* monoclinic AlGa3GeSb2Te in #8: r2SCAN+D3(BJ) effective mass of electrons 0.13 m0
* HfPtSSe3 in P3m1: LDA (VWN) computed direct band gap 0.980 eV
* monoclinic Al2INaS3 in #8, -1.5% biaxial strain in the (001) plane: r2SCAN+rVV10 V/N 25.5 Å³ per atom
* rhombohedral Al3Ga2In2Sb7 in #160: r²SCAN formation energy -0.23 eV/atom
* rhombohedral alite (C3S), -2.4% biaxial strain in the (10-10) plane: r²SCAN lowest zone-center optical phonon frequency (negative if imaginary) 43.97 cm^-1
* tetragonal SbVZr in #139: r²SCAN V/N 19.5 Å³ per atom
* Si in Ia-3, -1.5% uniaxial strain along [001]: modified Tersoff (force field) V/N 18.1 Å³ per atom; vs observed: unstrained Si (Ia-3): volume = 18.26 Å³/atom (diffraction)
* CaPdSiN in P4/nmm: TPSS (remark: doubtful: the k-mesh, or the interpolation on it, may be too coarse) density of states N(E) averaged over approximately EF ± 0.2 eV 0.164 states/eV per atom
* orthorhombic Ga2Ta3Zr in #42: HSE formation energy -0.38 eV/atom
* monoclinic O8P2SrTi in #12: SOGGA (remark: doubtful: it includes the strain energy of another functional's geometry) formation energy -2.78 eV/atom
* tetragonal AsK2Mg2P in #99: r²SCAN density ρ 2.498 g/cm3, mean nearest-neighbour (NN) spacing 2.915 Å, length of lattice vector a 4.493 Å, length of lattice vector c 7.666 Å, average nearest-neighbor distance at the 13-coordinate K site 3.601 Å
* MgVO3 in Cmcm, -0.8% biaxial strain in the (100) plane: GGA-PBEsol (remark: without LO-TO splitting) top zone-centre optical mode 994 cm^-1
* orthorhombic Al3Nb5 in #65: PET-MAD-S 1.6 (machine-learned potential) (remark: without LO-TO splitting) top zone-centre optical mode 331 cm^-1
* monoclinic SSeTe2Zn4 in #8, +3% uniaxial strain along [010]: HSE length of lattice vector a 13.71 Å, unit cell dimension b 4.270 Å, length of lattice vector c 7.102 Å, density ρ 5.109 g/cm3, mean nearest-neighbour (NN) spacing 2.466 Å, shortest center-to-vertex distance in the Te coordination polyhedron 2.595 Å
* tetragonal Ag2CaCd2 in #139: GGA-PBEsol V/N 22.5 Å³ per atom
* InGaAl3N5 in R3m: r2SCAN+rVV10 V/N 11.5 Å³ per atom
* tetragonal ordered Cs1.5Rb0.5Se in #115, on the lattice of Cs3RbTe2: LDA computed energy gap 1.22 eV
* monoclinic As3Ba3In2P in #5, at 4 GPa: HSE computed direct band gap 1.542 eV
* monoclinic BaCa3CdTe5 in #8: GGA-PBEsol hole effective mass (harmonic mean over directions) 0.344 m0
* hexagonal Ag3Cu2Mg3 in #189: SevenNet-0 (machine-learned potential) K0 70 GPa
* VSn in I4/mmm: GGA-PBEsol length of lattice vector a 3.167 Å, length of lattice vector c 14.85 Å, density ρ 7.566 g/cm3, mean nearest-neighbour (NN) spacing 2.667 Å
* monoclinic CdMg2Te4Zn in #8, -0.75% uniaxial strain along [010]: r²SCAN static εr 8.8
* orthorhombic Al3As5B2 in #44: LDA (remark: doubtful: it includes the strain energy of another functional's geometry) formation energy -0.14 eV/atom
* rhombohedral AlNaO6Pb2 in #146: r²SCAN formation energy -1.68 eV/atom
* orthorhombic CHf2N3Ti2 in #65: PBEsol+DMFT computed energy gap 0.00 eV
* B4Se4Cl3F in Amm2: rVV10 V/N 23.3 Å³ per atom
* trigonal Cu2InO4Sc in #164, 1 + 1 superlattice: GGA-PBEsol computed energy gap 0.73 eV
* trigonal AlAsGaSb in #156, -3.6% biaxial strain in the (0001) plane: GGA-PBEsol E_strained − E_unstrained 32.38 meV atom⁻¹, half-trace of the in-plane stress tensor (compression negative) -5.743 GPa
* monoclinic Al4O8Ti in #12: GGA-PBEsol K0 176 GPa
* tetragonal CuHfPSi in #129: r²SCAN V/N 14.9 Å³ per atom
* hexagonal BeCd2STe2 in #186: r²SCAN density ρ 5.230 g/cm3, mean nearest-neighbour (NN) spacing 2.477 Å, length of lattice vector a 4.247 Å, length of lattice vector c 21.19 Å, average nearest-neighbor distance at the 4-coordinate Cd site 2.707 Å
* trigonal Mg4SSeTe2 in #156: GGA-PBEsol hole effective mass (harmonic mean over directions) 0.495 m0, arithmetic mean of the Voigt and Reuss shear moduli 12.94 GPa, Young's modulus E in the Hill approximation 35.20 GPa, c11 61.29 GPa, c12 34.37 GPa